Simulation summary

orthorhombic RaPb2F6 (space group Immm) / HSE06 / calculated least direct gap: 6.26 eV / calculated band gap with spin-orbit coupling: 5.40 eV / density: 7.36 g/cm³ / energy above competing phases: 12 meV/atom
KCaPt6B2 (space group P6/mmm) / LDA / depth of absorption at 30.4 nm by TDDFT: 12.6 nm / depth of absorption at 58.4 nm by TDDFT: 5.8 nm / reflectance at 30.4 nm by TDDFT: 2.15 % / reflectance at 58.4 nm by TDDFT: 14.6 %
trigonal NaBaLuF6 (space group P312) / r²SCAN / magnetic moment: 0.0 μB per atom
MgPd2Sn (space group P4/mmm) / r²SCAN / volume: 17 Å³ per atom
monoclinic CuZrTe2 (space group Pm) / r²SCAN / formation energy: -0.6 eV per atom
orthorhombic CaSc2S4 (space group Pnma), temperature: 300 / Boltzmann equation in PET-MAD, on a structure that the potential relaxed and DFT didn't / share of the lattice thermal conductivity that is tunnelling between modes at 300 K by the Boltzmann equation in a learned potential: 12 % / share of the heat-carrying phonons' scattering that is by four-phonon collisions at 300 K by the Boltzmann equation in a learned potential: 9 % / free path beyond which half of the heat is carried at 300 K by the Boltzmann equation in a learned potential: 14.2 nm
monoclinic HfSb2S5 (space group C2/m) / r2SCAN+rVV10 / magnetic moment: 0.0 μB per atom
hexagonal SrPtAs (space group P63/mmc) / anisotropic Eliashberg theory in PBEsol / superconducting temperature by anisotropic Eliashberg theory: 4.5 K; vs experiment: superconducting temperature = 2.4 K (by magnetisation, on a polycrystal)
double perovskite Ba2MgWO6 (space group Fm-3m), temperature: 300 / self-consistent phonons (a learned potential corrected by r2SCAN, on DFT's structure as the potential relaxed it when warm) / lowest static frequency in the superlattice at 300 K by SCPH in a potential corrected to r2SCAN: 65 cm⁻¹ / static frequency of the softest mode that doubles the cell at 300 K by SCPH in a potential corrected to r2SCAN: 78 cm⁻¹ / static frequency of the lowest optical mode at Γ at 300 K by SCPH in a potential corrected to r2SCAN: 123 cm⁻¹ / anharmonicity σ at 300 K by SCPH in a potential corrected to r2SCAN: 0.21 / volume at 300 K by SCPH in a potential corrected to r2SCAN: 13.48 Å³ per atom / vibrational free energy at 300 K by SCPH in a potential corrected to r2SCAN: 28.2 meV per atom; vs experiment: volume = 13.35 Å³/atom (diffraction)
Zr4C3Se (space group R-3m) / PBEsol / volume: 14 Å³ per atom
hexagonal ThOBr2 (space group P63/mmc) / r²SCAN / static dielectric constant: 12
orthorhombic Sr2Ca3In2N3 (space group Cmmm), wavelength: 1064, thickness: 10 / r2SCAN+rVV10 / least plasma energy over polarisations: 0.51 eV / ratio of the second-greatest to the greatest of the three principal plasma energies: 0.77 / reflectance at 1064 nm: 52 % / plasmonic quality −ε1/ε2 at 1064 nm: 0.51 / lightness L*: 64 / redness a*: 0.00
TaIrGe (space group Pnma) / r²SCAN / magnetic moment: 0.0 μB per atom
rhombohedral Zr2AsPo2 (space group R-3m) / r2SCAN+rVV10 / calculated band gap: 0.0 eV
trigonal LaBiO2S (space group P3m1) / HSE06 / calculated least direct gap: 3.90 eV
tetragonal zinc silicon nitride (ZnSiN2) (space group I-42d), temperature: 300, carriers: electrons, doping: 19 / strained cells' stresses (r2SCAN+rVV10) / longitudinal modulus, as AMSET was given it: 391 GPa
orthorhombic KZr3AsS4 (space group Pmma), wavelength: 633, thickness: 10 / r2SCAN+rVV10 / yellowness b*: -11 / chroma C*: 12 / share of sunlight that a flat surface absorbs: 69 % / transmittance of daylight through a film 10 nm thick: 66 % / width of the hyperbolic range of photon energy: 0.20 eV / contrast of the reflectance between polarisations at 633 nm: 3 points
rhombohedral Dy3BiGe3S12 (space group R3c) / r²SCAN (remark: 4f moments left out) / magnetic moment: 0.0 μB per atom
CsCu3S2 (space group P-3m1) / HSE06 / calculated band gap: 2.7 eV
benitoite-type BaTiGe3O9 / r2SCAN, of the electrons alone, at long wavelengths / refractive index: 1.849 / birefringence: 0.073; vs experiment: BaTiGe3O9 (hexagonal, benitoite-like superstructure): refractive index = 1.886 (single crystal, at 589 nm, along c, 298 K, quenched)
cubic sodium tetrathiophosphate / a fit to the RPA's screening (on r2SCAN's bands) / inverse range of the screening: 1.21 Å⁻¹
cubic Ba2MgCl6 (space group Fm-3m) / r2SCAN+rVV10 / magnetic moment: 0.0 μB per atom
hexagonal HgGa2Se2 (space group P-6m2) / r2SCAN+rVV10 with independent particles and HSE06's gap / electronic permittivity by independent particles: 7.60 / spread of the onset of absorption between polarisations: 0.54 eV / limiting solar efficiency of a film 500 nm thick: 16.5 % / absorption coefficient at 589 nm: 0.78 per μm
rhombohedral Sr3MoN4 (space group R3c) / r²SCAN / formation energy: -1.0 eV per atom